Calculated properties

Crystal  Symmetry  Case  Method  Remark  Result  lab value
AgNbPd14  No. 123  Nb_Pd[0] (site 5 of 5), 32-atom supercell, referenced to the pure elements  r²SCAN+SOC  -  ΔE_f -1.59 eV  -
BaFe4Sb12  Im-3  neutral Sb vacancy, 34-atom cell  TM  -  average DOS within approximately ±0.4 eV of the Fermi level 0.620 states/eV per atom; spin polarization P close to the Fermi level -21.42 %; M_tot per cell 4.681 μ_B; maximum spin magnetic moment on a single atom 1.931 μ_B  -
Nb7Pt  No. 166  V_Nb[0] (site 2 of 3), 32-atom supercell  HSE  -  average DOS within approximately ±0.4 eV of the Fermi level 0.678 states/eV per atom  -
PdSSn(001)  No. 198  12.2 Å thick layer  GGA-PBEsol  -  γ_surf 0.82 J/m^2  -
Au5Ba4Ge3  No. 8  V_Ge[0] (next to 3 Au), 36-atom supercell  r²SCAN  -  mean radial displacement of the defect's first coordination shell (positive outward) 0.267 Å; largest host-atom relaxation distance 0.331 Å  -
ordered Al2Ge0.5Si0.5O5  No. 38  V_O[0] (site 5 of 6), 48-atom supercell, referenced to the pure elements  GGA-PBEsol  -  ΔE_f 4.95 eV  -
ScHf2NiCu2Al3  Amm2  (010) surface, 22.3 Å film  r²SCAN  -  mean distance to the closest neighbouring atom 2.533 Å; geometric slab thickness excluding atomic radii 20.92 Å; minimum distance between any two atoms 2.439 Å  -
Ni7Zr2  No. 12  -  PET-OMat-S (machine-learned potential)  -  volume per atom 12.9 Å³ per atom  volume 12.76 Å³/atom (diffraction)
AsSc4Se3Te  No. 8  -  PET-OMAD-S (machine-learned potential)  -  Hill shear modulus 40.35 GPa; Young's modulus E in the Hill approximation 99.02 GPa; largest normal-mode wavenumber at the simulation cell's Brillouin-zone center 269.3 1/cm; enthalpy of mixing ΔH_mix from the I4/m end members Sc4AsSe4 and Sc4AsTe4 19.33 meV atom⁻¹; ν_H 0.227; isotropic aggregate V_P 4.755 km/s  -
AlB2-type vanadium diboride(10-11)  -  11.7 Å thick layer  HSE  doubtful: it includes the strain energy of another functional's geometry  γ_surf 2.21 J/m^2  -
HfO4Zn2  No. 12  -  r²SCAN  -  formation energy -2.57 eV/atom  -
AsPt4S6Se5Zr2  No. 8  two solute atoms far from each other  r²SCAN+D3(BJ)  -  shortest As···As pair distance d_min 7.824 Å  -
Ba2SnZn  No. 225  -  DFT-LDA  doubtful: it includes the strain energy of another functional's geometry  formation energy -0.46 eV/atom  -
HfMoN6Ti4  No. 12  -  GGA-PBEsol  -  volume per atom 9.8 Å³ per atom  -
Al3Ca2Pd  No. 194  Na_Ca, sublattice concentration 1/12  OFR2  -  average DOS within approximately ±0.4 eV of the Fermi level 0.412 states/eV per atom  -
ordered Ca0.5Sr0.5Cd  No. 160  -  HISS  doubtful  average DOS within approximately ±0.4 eV of the Fermi level 0.653 states/eV per atom  -
Cu3Ga4InO8  No. 25  V_O[0] (site 4 of 4), 32-atom supercell  r²SCAN  -  mean radial displacement of the defect's first coordination shell (positive outward) 0.047 Å; largest host-atom relaxation distance 0.173 Å  -
AgGaSc2(110)  No. 123  11.7 Å thick layer  r²SCAN+SOC  -  work function 3.79 eV  -
Ca3LaGe2  Pmc21  (110) surface, 12.7 Å film  PET-MAD-S 1.6 (machine-learned potential)  -  γ_surf 0.99 J/m^2  -
CdS2TeZn2  No. 44  -  MACE-MPA-0 (machine-learned potential)  -  bulk modulus B_0 52 GPa  -
Fe3Pt(0001)  No. 194  6.4 Å thick layer  r²SCAN  -  work function 4.93 eV  -
BNi2Rh4Ti2(101)  No. 139  13.2 Å thick layer  PET-OMat-S (machine-learned potential)  -  γ_surf 2.00 J/m^2  -
ordered RbMg0.5Cd0.5F3(110)  No. 225  9.0 Å thick layer  r²SCAN  -  CBM depth below vacuum 3.90 eV  -
B3Ru2  No. 194  -  SCAN+rVV10  -  average DOS within approximately ±0.4 eV of the Fermi level 0.192 states/eV per atom  -